CdAuSb (space group P4/nmm), at 1 GPa by DFT (LDA) => lattice constant a 5.033 Å, lattice constant c 5.562 Å, density 10.16 g/cm³, mean distance to the nearest neighbour 2.783 Å, shortest distance from Sb to its first shell of neighbours 2.787 Å, longest distance from Sb to its first shell of neighbours 2.973 Å
Bi6TeSe5 (space group P3m1), -1% biaxial strain in the (0001) plane by PBE+D3(BJ) => lattice constant a 4.210 Å, lattice constant c 23.13 Å, density 8.307 g/cm³, mean distance to the nearest neighbour 2.958 Å, shortest distance from Te to its first shell of neighbours 3.044 Å, longest distance from Te to its first shell of neighbours 3.044 Å
orthorhombic CdSbSnBr (space group Pmmn), -0.75% [010] uniaxial strain by DFT-PBEsol => lattice constant a 4.105 Å, lattice constant b 4.220 Å, lattice constant c 12.61 Å, density 6.582 g/cm³, mean distance to the nearest neighbour 3.028 Å, shortest distance from Cd to its first shell of neighbours 2.945 Å
trigonal PdPtTe₂ (space group P3̄m1), -1.2% [11̄00] uniaxial strain by DFT-PBEsol => lattice constant a 4.146 Å, lattice constant c 5.616 Å, density 10.95 g/cm³, mean distance to the nearest neighbour 2.760 Å, shortest distance from Pt to its first shell of neighbours 2.748 Å, longest distance from Pt to its first shell of neighbours 2.808 Å
orthorhombic BaCoSO (space group Cmcm), +1.5% [010] uniaxial strain by DFT-PBEsol => lattice constant a 3.866 Å, lattice constant b 12.69 Å, lattice constant c 6.004 Å, density 5.511 g/cm³, mean distance to the nearest neighbour 2.228 Å, shortest distance from S to its first shell of neighbours 2.263 Å; vs experimental value: BaCoSO (Cmcm): a = 3.988, b = 12.755, c = 6.107 Å (X-ray powder diffraction, on the paper's own axes)
orthorhombic SrPbTi₂O₆ (space group Pmm2) by DFT-r2SCAN => lattice constant a 3.895 Å, lattice constant b 7.807 Å, lattice constant c 4.067 Å, density 6.532 g/cm³, mean distance to the nearest neighbour 2.018 Å, shortest distance from O to its first shell of neighbours 1.796 Å
monoclinic Pb₂ZrSnO₆ (space group Cm) by DFT-PBEsol => lattice constant a 8.276 Å, lattice constant b 8.204 Å, lattice constant c 4.161 Å, density 8.469 g/cm³, mean distance to the nearest neighbour 2.106 Å, β of the conventional cell 90.94 °
tetragonal Nd₂CuO₄ (space group I4/mmm) by DFT-PBEsol => lattice constant a 3.894 Å, lattice constant c 11.76 Å, density 7.746 g/cm³, mean distance to the nearest neighbour 2.148 Å, shortest distance from Nd to its first shell of neighbours 2.298 Å, longest distance from Nd to its first shell of neighbours 2.298 Å; vs experimental value: a = 3.9, c = 12.2 Å (T' (214-T'), approximate, rounded value), density = 7.3 g/cm³ (tetragonal)
orthorhombic NiGe₂ (space group Cmce), (001) in-plane biaxial strain of +1% by DFT-r2SCAN => lattice constant a 10.94 Å, lattice constant b 5.793 Å, lattice constant c 5.687 Å, density 7.516 g/cm³, mean distance to the nearest neighbour 2.491 Å, shortest distance from Ge to its first shell of neighbours 2.491 Å; vs experimental value: NiGe2 (Cmce): a = 10.83, b = 5.763, c = 5.762 Å (on the paper's own axes)
monoclinic InGa₃Al₂N₆ (space group Cm), (010) in-plane biaxial strain of -1.5% by DFT-PBEsol => lattice constant a 16.52 Å, lattice constant b 3.242 Å, lattice constant c 5.128 Å, density 5.585 g/cm³, mean distance to the nearest neighbour 1.913 Å, shortest distance from Ga to its first shell of neighbours 1.904 Å
trigonal Zr₃CN₂ (space group P3̄m1), (0001) in-plane biaxial strain of -2% by DFT-PBEsol => lattice constant a 3.189 Å, lattice constant c 8.061 Å, density 7.336 g/cm³, mean distance to the nearest neighbour 2.267 Å, shortest distance from Zr to its first shell of neighbours 2.258 Å, longest distance from Zr to its first shell of neighbours 2.306 Å
HfCrSb2 (space group P-3m1), -1% biaxial strain in the (0001) plane by DFT-PBEsol => lattice constant a 3.953 Å, lattice constant c 6.347 Å, density 9.162 g/cm³, mean distance to the nearest neighbour 2.731 Å, shortest distance from Hf to its first shell of neighbours 2.890 Å, longest distance from Hf to its first shell of neighbours 3.173 Å
tetragonal ordered Hf₀.₂₅Zr₀.₅Ti₀.₂₅O₂ (space group P4̄2m) by DFT-PBEsol => lattice constant a 5.036 Å, lattice constant c 5.051 Å, density 6.957 g/cm³, mean distance to the nearest neighbour 1.992 Å
In6GaPAs6 (space group R3m) by DFT-r2SCAN => lattice constant a 4.256 Å, lattice constant c 73.14 Å, density 5.382 g/cm³, mean distance to the nearest neighbour 2.589 Å
orthorhombic GdY₂MoB₇ (space group Cmcm) by PBE+U => lattice constant a 3.486 Å, lattice constant b 15.99 Å, lattice constant c 9.523 Å
HfTiGe2Si2 (space group F222), +2.4% biaxial strain in the (001) plane by DFT-PBE => lattice constant a 5.165 Å, lattice constant b 8.834 Å, lattice constant c 8.819 Å, density 7.061 g/cm³, mean distance to the nearest neighbour 2.652 Å, shortest distance from Hf to its first shell of neighbours 2.672 Å
PbGe7 (space group Pmm2) by DFT-r2SCAN => lattice constant a 4.112 Å, lattice constant b 8.262 Å, lattice constant c 5.858 Å, density 5.971 g/cm³, mean distance to the nearest neighbour 2.493 Å, shortest distance from Ge to its first shell of neighbours 2.447 Å
Mn2NiO3 (space group P-3m1) by DFT-PBEsol => lattice constant a 3.071 Å, lattice constant c 7.190 Å, density 6.122 g/cm³, mean distance to the nearest neighbour 2.119 Å
orthorhombic CrNbS₄ (space group Cmmm), FM spin arrangement by DFT-PBEsol => lattice constant a 8.030 Å, lattice constant b 8.150 Å, lattice constant c 3.357 Å, density 4.129 g/cm³, mean distance to the nearest neighbour 2.328 Å
tetragonal TiAu₂ (space group I4/mmm) by DFT-PBEsol => lattice constant a 3.413 Å, lattice constant c 8.457 Å, density 14.89 g/cm³, mean distance to the nearest neighbour 2.788 Å; vs experimental value: a = 3.419 Å
monoclinic ordered In₀.₅Ga₀.₅Te₀.₅Se₀.₅ (space group P2/m), +0.8% [001] uniaxial strain by DFT-r2SCAN => lattice constant a 7.165 Å, lattice constant b 4.166 Å, lattice constant c 10.42 Å, density 6.264 g/cm³, mean distance to the nearest neighbour 2.883 Å, shortest distance from Se to its first shell of neighbours 2.837 Å
orthorhombic FeCo₉ (space group Amm2) by DFT-PBE => lattice constant a 4.061 Å, lattice constant b 2.497 Å, lattice constant c 21.60 Å, density 8.887 g/cm³, mean distance to the nearest neighbour 2.482 Å, shortest distance from Fe to its first shell of neighbours 2.495 Å
orthorhombic Sc₂YAlN₄ (space group Pmmm), under an applied pressure of 5 GPa by DFT-PBEsol => lattice constant a 3.114 Å, lattice constant b 4.552 Å, lattice constant c 6.250 Å, density 4.907 g/cm³, mean distance to the nearest neighbour 2.157 Å, mean distance from the Y site to its 6 nearest neighbours 2.316 Å
cubic ordered Na₀.₇₅Li₀.₂₅I (space group P4̄3m) by DFT-PBE => lattice constant a 6.978 Å, density 2.851 g/cm³, mean distance to the nearest neighbour 2.923 Å